{"formula": "Al4Sb3N", "sg": "#215", "case": "cell parameters taken from Ga4Sb3N", "xc": "LDA", "DOS near EF (about ±0.2 eV) [states/eV per atom]": 0.376}
{"formula": "Fe2Si3 (iron silicide)", "sg": "#116", "case": "uniaxially strained by -0.75% along [100]", "xc": "GGA-PBEsol", "lattice constant c [angstrom]": 8.387, "ρ_calc [g cm⁻³]": 5.594, "mean nearest-neighbour distance [angstrom]": 2.195, "d_min(Si–first shell) [angstrom]": 2.178, "maximum first-shell bond length around silicon [angstrom]": 2.425, "strain averaged over the two transverse directions [%]": 0.284}
{"formula": "CdI2 (cadmium iodide)", "case": "two-dimensional crystal", "xc": "SCAN", "conduction band minimum below the vacuum level [eV]": 3.80}
{"formula": "NiAs-type MgTe", "sg": "#194", "case": "pressure: 3 GPa", "experimental value": "MgTe (wurtzite, P63mc) at ambient pressure: density = 3.85 g/cm³", "xc": "GGA-PBE", "ρ_calc [g cm⁻³]": 5.005, "mean nearest-neighbour distance [angstrom]": 2.932, "shortest interatomic distance involving Mg [angstrom]": 2.932}
{"formula": "intermetallic Ta2CoCuSn2", "sg": "#156", "xc": "PET-OMat-S (machine-learned potential)", "cell volume per atom [Å³ per atom]": 17.1}
{"formula": "HfMoO5 (hafnium molybdenum oxide)", "sg": "#12", "xc": "r²SCAN", "remark": "without LO-TO splitting", "maximum zone-center phonon frequency (no LO-TO splitting) [cm-1]": 978}
{"formula": "CuSnO2", "case": "sheet, -1.5% biaxial strain in its plane", "xc": "PW91", "remark": "doubtful", "DOS near EF (about ±0.2 eV) [states/eV per atom]": 0.224}
{"formula": "ordered Cd0.75Mg0.25Se", "sg": "#65", "xc": "PET-OMat-S (machine-learned potential)", "E_f [eV/atom]": -0.65}
{"formula": "TiS (titanium sulfide)", "sg": "#216", "experimental value": "TiS (R-3m): volume = 14.86 Å³/atom (diffraction)", "xc": "GGA-PBE", "cell volume per atom [Å³ per atom]": 20.4}
{"formula": "ordered Mg0.5Zn0.5Se", "sg": "#160", "xc": "PET-MAD-S 1.6 (machine-learned potential)", "E_f [eV/atom]": -1.15}
{"formula": "Cu2PbZrTe4 (copper lead zirconium telluride)", "sg": "#6", "xc": "PET-OMat-S (machine-learned potential)", "lowest zone-center optical phonon frequency (negative if imaginary) [cm-1]": 38.34}
{"formula": "Sb2S2Te", "sg": "I4/mmm", "xc": "PBE+D3(BJ)", "remark": "doubtful", "DOS near EF (about ±0.2 eV) [states/eV per atom]": 0.126}
{"formula": "FeOF", "sg": "#31", "case": "-3.6% biaxial strain parallel to (001)", "xc": "r²SCAN", "theoretical direct gap Eg,dir [eV]": 1.661}
{"formula": "Ti3Ta3Al2C4 (titanium tantalum aluminum carbide)", "sg": "#156", "xc": "TPSS", "remark": "doubtful: it includes the strain energy of another functional's geometry", "E_f [eV/atom]": -0.80}
{"formula": "LiMn11O17 (lithium manganese oxide)", "sg": "#160", "xc": "PBE+U", "magnetic moment per atom [μ_B/atom]": 1.52}
{"formula": "SnPbSi6", "sg": "R3m", "case": "-1.5% biaxial strain in the (0001) plane", "xc": "GFN1-xTB (tight binding)", "cell volume per atom [Å³ per atom]": 24.1}
{"formula": "Ce2TiAlO6 (cerium titanium aluminum oxide)", "sg": "#123", "xc": "MACE-MPA-0 (machine-learned potential)", "cell volume per atom [Å³ per atom]": 11.5}
{"formula": "As2S3", "sg": "#12", "experimental value": "As2S3 (P21/c): volume = 23.38 Å³/atom (diffraction)", "xc": "PBE+D3(BJ)", "cell volume per atom [Å³ per atom]": 20.5}
{"formula": "TiNbO4 (titanium niobium oxide)", "sg": "#51", "xc": "GGA-PBEsol", "remark": "doubtful: the average over energy may be far from the value at the Fermi level itself, and can even change the other way", "DOS near EF (about ±0.4 eV) [states/eV per atom]": 0.603}
{"formula": "FeCoB2 (iron cobalt boride)", "sg": "#11", "case": "under biaxial strain of +2.4% in the (010) plane, other dimensions fixed", "xc": "GGA-PBEsol", "highest spin magnetic moment among all atomic sites [μB]": 0.985, "mean biaxial stress (tension positive) [GPa]": 14.53}
{"formula": "RbTl2CrF6", "sg": "Fm-3m", "xc": "PBE+U", "lattice constant a [angstrom]": 9.201}
{"formula": "Cd3Mg3S5Se", "sg": "P3m1", "xc": "LDA", "effective mass of electrons [mₑ]": 0.17}
{"formula": "CoNiGe4 (cobalt nickel germanide)", "sg": "#166", "case": "+1% uniaxial deformation along [0001], cell otherwise fixed", "xc": "LDA", "DOS near EF (about ±0.2 eV) [states/eV per atom]": 0.325, "energy difference ΔE with respect to the unstrained lattice [meV atom⁻¹]": 0.962, "σ (uniaxial, tension positive) [GPa]": 1.899}
{"formula": "ordered Ba0.5Sr0.5Hf0.5Ti0.5O3", "sg": "#47", "xc": "GGA-PBEsol", "bulk elastic modulus [GPa]": 176}